Calculated properties

ZnMg3Se4 (#215) by r²SCAN+rVV10 => average linear CTE at 1000 K 6.9 ppm/°C, average linear CTE at 1300 K 6.9 ppm/°C
WTi (#227) by r2SCAN => average linear CTE at 100 K 3.1 ppm/°C, average linear CTE at 200 K 4.3 ppm/°C, average linear CTE at 300 K 4.6 ppm/°C, average linear CTE at 400 K 4.6 ppm/°C, average linear CTE at 500 K 4.6 ppm/°C, average linear CTE at 700 K 4.6 ppm/°C
Bi3SbTe6 (#166) by r²SCAN+rVV10 => average linear CTE at 1000 K 14.2 ppm/°C
InSc3N2 (#194) by r2SCAN => average linear CTE at 100 K 3.8 ppm/°C, average linear CTE at 200 K 7.0 ppm/°C, average linear CTE at 300 K 8.4 ppm/°C, average linear CTE at 400 K 9.1 ppm/°C, average linear CTE at 500 K 9.4 ppm/°C, average linear CTE at 700 K 9.7 ppm/°C
Pd3S (#63) by r2SCAN => average linear CTE at 100 K 7.9 ppm/°C, average linear CTE at 200 K 10.2 ppm/°C, average linear CTE at 300 K 10.9 ppm/°C, average linear CTE at 400 K 11.2 ppm/°C, average linear CTE at 500 K 11.4 ppm/°C, average linear CTE at 700 K 11.6 ppm/°C
MnGa2Se4 (I-4) by r2SCAN => average linear CTE at 100 K 5.0 ppm/°C, average linear CTE at 200 K 7.6 ppm/°C, average linear CTE at 300 K 8.3 ppm/°C, average linear CTE at 400 K 8.6 ppm/°C, average linear CTE at 500 K 8.7 ppm/°C, average linear CTE at 700 K 8.9 ppm/°C
wolframite-type MgWO4 (P2/c) by r2SCAN => average linear CTE at 100 K 2.7 ppm/°C, average linear CTE at 200 K 5.9 ppm/°C, average linear CTE at 300 K 7.5 ppm/°C, average linear CTE at 400 K 8.3 ppm/°C, average linear CTE at 500 K 8.8 ppm/°C, average linear CTE at 700 K 9.3 ppm/°C; vs observed: linear thermal expansion coefficient = 8.26 10⁻⁶/K (along b, 303 to 873 K, high-temperature powder XRD)
PuB6 (#221) by r2SCAN => average linear CTE at 100 K 2.8 ppm/°C, average linear CTE at 200 K 3.9 ppm/°C, average linear CTE at 300 K 5.1 ppm/°C, average linear CTE at 400 K 6.0 ppm/°C, average linear CTE at 500 K 6.7 ppm/°C, average linear CTE at 700 K 7.5 ppm/°C
Ta2Si (I4/mcm) by r2SCAN => average linear CTE at 1000 K 6.2 ppm/°C, average linear CTE at 1300 K 6.2 ppm/°C
CaFe2O4-type La2BaO4 by r2SCAN => average linear CTE at 100 K 8.3 ppm/°C, average linear CTE at 200 K 11.5 ppm/°C, average linear CTE at 300 K 12.6 ppm/°C, average linear CTE at 400 K 13.1 ppm/°C, average linear CTE at 500 K 13.3 ppm/°C, average linear CTE at 700 K 13.5 ppm/°C
bcc Cr by r2SCAN => average linear CTE at 1000 K 13.3 ppm/°C, average linear CTE at 1300 K 13.2 ppm/°C
Heusler MnRu2Ge by r2SCAN => average linear CTE at 1000 K 9.2 ppm/°C, average linear CTE at 1300 K 9.3 ppm/°C
Zn4SeS3 (P-43m) by r2SCAN => average linear CTE at 100 K 2.9 ppm/°C, average linear CTE at 200 K 6.4 ppm/°C, average linear CTE at 300 K 7.5 ppm/°C, average linear CTE at 400 K 8.0 ppm/°C, average linear CTE at 500 K 8.2 ppm/°C, average linear CTE at 700 K 8.4 ppm/°C
MoVO5 (#85) by r²SCAN+U+rVV10 => average linear CTE at 100 K 12.4 ppm/°C, average linear CTE at 200 K 18.4 ppm/°C, average linear CTE at 300 K 20.0 ppm/°C
Al3GaP4 (#215) by r2SCAN => average linear CTE at 1000 K 5.3 ppm/°C, average linear CTE at 1300 K 5.3 ppm/°C
BeTe (#216) by r2SCAN => average linear CTE at 1000 K 10.6 ppm/°C, average linear CTE at 1300 K 10.7 ppm/°C
C40 TaSi2 (P6422) by r2SCAN => average linear CTE at 100 K 3.3 ppm/°C, average linear CTE at 200 K 6.1 ppm/°C, average linear CTE at 300 K 7.2 ppm/°C, average linear CTE at 400 K 7.6 ppm/°C, average linear CTE at 500 K 7.8 ppm/°C, average linear CTE at 700 K 8.0 ppm/°C; vs observed: linear thermal expansion coefficient = 8.8 10⁻⁶/K (298 K)
Zn3Ni2Ge (#227) by r2SCAN => average linear CTE at 100 K 11.2 ppm/°C, average linear CTE at 200 K 15.0 ppm/°C, average linear CTE at 300 K 16.0 ppm/°C, average linear CTE at 400 K 16.4 ppm/°C, average linear CTE at 500 K 16.6 ppm/°C, average linear CTE at 700 K 16.8 ppm/°C
purple plague (Al2Au) by r2SCAN => average linear CTE at 100 K 5.4 ppm/°C, average linear CTE at 200 K 9.1 ppm/°C, average linear CTE at 300 K 10.2 ppm/°C, average linear CTE at 400 K 10.7 ppm/°C, average linear CTE at 500 K 10.9 ppm/°C, average linear CTE at 700 K 11.1 ppm/°C
Co12YB6 (#166) by r2SCAN => average linear CTE at 100 K 4.2 ppm/°C, average linear CTE at 200 K 7.6 ppm/°C, average linear CTE at 300 K 9.2 ppm/°C, average linear CTE at 400 K 10.0 ppm/°C, average linear CTE at 500 K 10.5 ppm/°C, average linear CTE at 700 K 11.0 ppm/°C
orthorhombic CrVO4 (Cmcm) by r²SCAN+U => average linear CTE at 1000 K 6.4 ppm/°C, average linear CTE at 1300 K 6.6 ppm/°C
beta-SiB3 by r2SCAN => average linear CTE at 100 K 0.6 ppm/°C, average linear CTE at 200 K 2.1 ppm/°C, average linear CTE at 300 K 3.6 ppm/°C, average linear CTE at 400 K 4.7 ppm/°C, average linear CTE at 500 K 5.5 ppm/°C, average linear CTE at 700 K 6.3 ppm/°C
Mo2C (#162) by r2SCAN => average linear CTE at 100 K 2.9 ppm/°C, average linear CTE at 200 K 4.7 ppm/°C, average linear CTE at 300 K 5.6 ppm/°C, average linear CTE at 400 K 6.1 ppm/°C, average linear CTE at 500 K 6.4 ppm/°C, average linear CTE at 700 K 6.7 ppm/°C; vs observed: Mo2C (β, hcp, P63/mmc): linear thermal expansion coefficient = 7.8 10⁻⁶/K
CoMnGe (#156) by r2SCAN => average linear CTE at 1000 K 11.8 ppm/°C
tetragonal Mo5Si3 (I4/mcm) by r2SCAN => average linear CTE at 100 K 3.4 ppm/°C, average linear CTE at 200 K 5.8 ppm/°C, average linear CTE at 300 K 6.6 ppm/°C, average linear CTE at 400 K 7.0 ppm/°C, average linear CTE at 500 K 7.2 ppm/°C, average linear CTE at 700 K 7.4 ppm/°C; vs observed: linear thermal expansion coefficient = 6.7 10⁻⁶/K
wurtzite-derived Zn2PN3 by r2SCAN => average linear CTE at 100 K 1.7 ppm/°C, average linear CTE at 200 K 3.7 ppm/°C, average linear CTE at 300 K 5.1 ppm/°C, average linear CTE at 400 K 5.9 ppm/°C, average linear CTE at 500 K 6.5 ppm/°C, average linear CTE at 700 K 7.0 ppm/°C
monoclinic HfO2 (P21/c) by r2SCAN => average linear CTE at 100 K 2.2 ppm/°C, average linear CTE at 200 K 4.5 ppm/°C, average linear CTE at 300 K 5.7 ppm/°C, average linear CTE at 400 K 6.4 ppm/°C, average linear CTE at 500 K 6.7 ppm/°C, average linear CTE at 700 K 7.1 ppm/°C; vs observed: linear thermal expansion coefficient = 5.8 10⁻⁶/K (monoclinic, ceramic, mean up to the upper temperature)
Al2Ru2LaB (#123) by r2SCAN => average linear CTE at 100 K 3.9 ppm/°C, average linear CTE at 200 K 6.3 ppm/°C, average linear CTE at 300 K 7.3 ppm/°C, average linear CTE at 400 K 7.7 ppm/°C, average linear CTE at 500 K 8.0 ppm/°C, average linear CTE at 700 K 8.2 ppm/°C
CuTiSi (#62) by r2SCAN => average linear CTE at 100 K 4.8 ppm/°C, average linear CTE at 200 K 8.5 ppm/°C, average linear CTE at 300 K 9.9 ppm/°C, average linear CTE at 400 K 10.4 ppm/°C, average linear CTE at 500 K 10.8 ppm/°C, average linear CTE at 700 K 11.1 ppm/°C
kyawthuite (BiSbO4) by r2SCAN => average linear CTE at 100 K 4.3 ppm/°C, average linear CTE at 200 K 7.0 ppm/°C, average linear CTE at 300 K 8.5 ppm/°C, average linear CTE at 400 K 9.3 ppm/°C, average linear CTE at 500 K 9.8 ppm/°C, average linear CTE at 700 K 10.2 ppm/°C
Zn8TeSe7 (#216) by r2SCAN => average linear CTE at 100 K 4.5 ppm/°C, average linear CTE at 200 K 7.5 ppm/°C, average linear CTE at 300 K 8.3 ppm/°C, average linear CTE at 400 K 8.6 ppm/°C, average linear CTE at 500 K 8.7 ppm/°C, average linear CTE at 700 K 8.9 ppm/°C
marcasite-type RuSb2 (#58) by r2SCAN => average linear CTE at 100 K 4.6 ppm/°C, average linear CTE at 200 K 6.7 ppm/°C, average linear CTE at 300 K 7.2 ppm/°C, average linear CTE at 400 K 7.4 ppm/°C, average linear CTE at 500 K 7.5 ppm/°C, average linear CTE at 700 K 7.6 ppm/°C